Formula	Space group	System	Functional	Remark	Result	measured
chromium gallium germanide CrGa₄Ge	Cm	-	r2SCAN	-	atomic volume 18 Å³ per atom	-
lithium nickel molybdenum nitride Li₂NiMo₃N₆	P6₃/mcm	(10-13) facet	r2SCAN	-	surface energy 1.7 J/m^2	-
bismuth telluride Bi₄Te₅	C2/m	-	r²SCAN+rVV10	-	atomic volume 35 Å³ per atom	-
MgIn2Sn2Sb2	R-3m	(01-12) surface	r2SCAN	-	WF 4.2 eV	-
intermetallic MnFe₄IrGa₂	Pmm2	-	r2SCAN	-	atomic volume 13 Å³ per atom	-
NiAs-type FeS	-	-	r²SCAN+rVV10	-	maximum atomic magnetic moment μ_max 3.23 μB; magnetization 0.00 T; ferromagnetic stabilization energy relative to the lowest competing magnetic order -348.5 meV per magnetic atom	ordered moment 4 μB (NiAs type, for Fe)
FeWO4Cl	P4/nmm	(001) surface	r²SCAN+U+rVV10	-	surface energy 0.3 J/m^2	-
FePd2Au	I4/mmm	(100) surface	r2SCAN	-	WF 4.7 eV	-
HgBi₂B₈N₈	R-3m	-	vdW-DF3-opt2	-	formation energy per atom -1.1 eV/atom	-
intermetallic TiNbFe₄Sn₂	P4/mmm	-	PBEsol	-	maximum atomic magnetic moment μ_max 0.79 μB; magnetization 0.00 T; magnitude of the spin polarisation P at the Fermi energy 0.00 %; ferromagnetic stabilization energy relative to the lowest competing magnetic order -20 meV per magnetic atom	-
intermetallic ScMn₂Ga₂	I4/mmm	-	r2SCAN	-	maximum atomic magnetic moment μ_max 3.60 μB; magnetization 0.00 T; magnitude of the spin polarisation P at the Fermi energy 0.00 %; ferromagnetic stabilization energy relative to the lowest competing magnetic order -124 meV per magnetic atom	-
chromium iron phosphide CrFe₂P₃	Pnma	double counting: fixed, bands: pbesol, kelvin: 300	PBEsol+DMFT at 300 K with a fixed double counting, paramagnetic	-	DMFT gap in the paramagnetic phase 0.0 eV; mass enhancement m*/m from DFT+DMFT 2.25; γ per formula unit (DMFT) 44.0 mJ/(mol K²); maximum persistent local magnetic moment along one axis in the paramagnetic state (DMFT) 0.93 μB; largest equal-time local moment ⟨m_z²⟩^(1/2) from dynamical mean-field theory (DMFT) 2.20 μB	-
PbSr₃Po₃Te	Pm-3m	-	r²SCAN+rVV10	-	volumetric mass density 6.65 g/cm3; E_coh per atom 3.80 eV/atom	-
Ba₂Sb₂Te₅	P2₁/c	NSP calculation	HSEsol	-	calculated energy gap 1.0 eV	-
BaMn3FeF11	P63	-	PBE0	-	total magnetic moment per atom 0.6 μB/atom	-
Ir₃BSb	P2₁/m	-	r²SCAN+rVV10	-	atomic volume 15 Å³ per atom	-
ordered MnGe₀.₅Si₀.₅	P2₁	-	r2SCAN	-	bulk modulus K 143 GPa	-
Ba3Zn2O5	P-1	-	r2SCAN	-	formation energy per atom -2.4 eV/atom	-
lanthanum iron oxide LaFeO₃	Cmcm	-	HSE06	-	calculated energy gap 3.1 eV	-
calcium indium oxide CaIn₂O₂	P-3m1	-	r2SCAN	-	atomic volume 17 Å³ per atom	-
silver bismuth telluride AgBi₂Te₄	C2/m	-	r²SCAN+rVV10	-	atomic volume 32 Å³ per atom	-
vanadium oxide VO₂	Pmma	-	r²SCAN+U	-	bulk modulus K 236 GPa	VO2 (monoclinic M1, P21/c): bulk modulus 213 GPa (300 K, high-pressure powder XRD)
CuAgK₄GeF₁₂	I4₁md	-	r²SCAN+U	-	calculated energy gap 0.8 eV	-
LiY	P-3	-	r2SCAN	the magnetic order is undecided	maximum atomic magnetic moment μ_max 0.42 μB; magnetization 0.13 T; magnitude of the spin polarisation P at the Fermi energy 0.00 %; ferromagnetic stabilization energy relative to the lowest competing magnetic order 0.0 meV per magnetic atom	-